{"compound": "Zr2VW3Si3", "space_group": "Amm2, orthorhombic", "method": "PBE", "remark": "doubtful: it includes the strain energy of another functional's geometry", "E_f [eV atom⁻¹]": -0.42}
{"compound": "HfZrSiGe", "space_group": "Pmn21", "method": "AM05", "remark": "doubtful: it includes the strain energy of another functional's geometry", "E_f [eV atom⁻¹]": -0.90}
{"compound": "Pb6Se2STe3", "space_group": "Cm, monoclinic", "method": "r2SCAN", "E_f [eV atom⁻¹]": -0.58}
{"compound": "MgZn4SeTe4", "space_group": "Imm2, orthorhombic", "method": "PBEsol", "remark": "doubtful: it includes the strain energy of another functional's geometry", "E_f [eV atom⁻¹]": -0.42}
{"compound": "PtNi2Si6", "space_group": "P-3m1, trigonal", "method": "PBE", "E_f [eV atom⁻¹]": -0.35}
{"compound": "Li4In3GaSe8", "space_group": "R3m, rhombohedral", "method": "PBE", "E_f [eV atom⁻¹]": -0.81}
{"compound": "Cs3Sn2PbI9", "space_group": "P-3m1", "method": "r2SCAN", "E_f [eV atom⁻¹]": -1.24}
{"compound": "AlInGaB3N3P3", "space_group": "P3, trigonal", "method": "PET-OMat-S+D3(BJ) (machine-learned potential)", "E_f [eV atom⁻¹]": -0.52}
{"compound": "MnP-type platinum monogermanide", "space_group": "Pnma, orthorhombic", "method": "PET-OMat-S (machine-learned potential)", "E_f [eV atom⁻¹]": -0.46, "experiment": "formation enthalpy -91 kJ/mol (by direct synthesis calorimetry)"}
{"compound": "iron monoboride", "space_group": "Pnma, orthorhombic", "method": "PBEsol", "E_f [eV atom⁻¹]": -0.45, "experiment": "formation enthalpy -17 kcal/mol (298 K)"}
{"compound": "TaNbW2Se7Te", "space_group": "Cm, monoclinic", "method": "MACE-MPA-0 (machine-learned potential)", "remark": "doubtful: it includes the strain energy of another functional's geometry", "E_f [eV atom⁻¹]": -0.62}
{"compound": "Al2CS", "space_group": "R3m, rhombohedral", "method": "PBEsol+D3(BJ)", "remark": "doubtful: it includes the strain energy of another functional's geometry", "E_f [eV atom⁻¹]": -0.47}
{"compound": "InGaP2", "space_group": "P3m1, trigonal", "method": "r2SCAN", "E_f [eV atom⁻¹]": -0.40}
{"compound": "distrontium cuprate", "space_group": "Immm, orthorhombic", "method": "PBE+D3", "E_f [eV atom⁻¹]": -2.12}
{"compound": "Cs2SnBrClI4", "space_group": "I4mm", "method": "SevenNet-l3i5+D3(BJ) (machine-learned potential)", "E_f [eV atom⁻¹]": -1.35}
{"compound": "K2Bi3Pb", "space_group": "R-3m, rhombohedral", "method": "r2SCAN", "remark": "doubtful: the k-mesh, or the interpolation on it, may be too coarse", "E_f [eV atom⁻¹]": -0.38}
{"compound": "HfZr7C3N5", "space_group": "Cm, monoclinic", "method": "r2SCAN", "E_f [eV atom⁻¹]": -1.70}
{"compound": "Hf3AlN", "space_group": "Cmcm, orthorhombic", "method": "PET-MAD-S 1.6 (machine-learned potential)", "E_f [eV atom⁻¹]": -1.04}
{"compound": "In2PAs", "space_group": "Pmn2_1, orthorhombic", "method": "r²SCAN+D3(BJ)", "remark": "doubtful: it includes the strain energy of another functional's geometry", "E_f [eV atom⁻¹]": -0.35}
{"compound": "BiSbBr6", "space_group": "R3, rhombohedral", "method": "PBE+D3(BJ)", "E_f [eV atom⁻¹]": -0.90}
{"compound": "PdCo2IrSi8", "space_group": "P2/m", "method": "MACE-MPA-0 (machine-learned potential)", "E_f [eV atom⁻¹]": -0.41}
{"compound": "Si5C2Ge3", "space_group": "Cm", "method": "LDA", "remark": "doubtful: it includes the strain energy of another functional's geometry", "E_f [eV atom⁻¹]": 0.24}
{"compound": "SnGeSi2O8", "space_group": "P1, triclinic", "method": "PBE", "E_f [eV atom⁻¹]": -2.06}
{"compound": "3R-molybdenum diselenide", "method": "PET-MAD-S 1.6 (machine-learned potential)", "remark": "doubtful: it includes the strain energy of another functional's geometry", "E_f [eV atom⁻¹]": -0.73, "experiment": "MoSe2 (P63/mmc): formation enthalpy -234.4 kJ/mol (298 K, fluorine combustion calorimetry)"}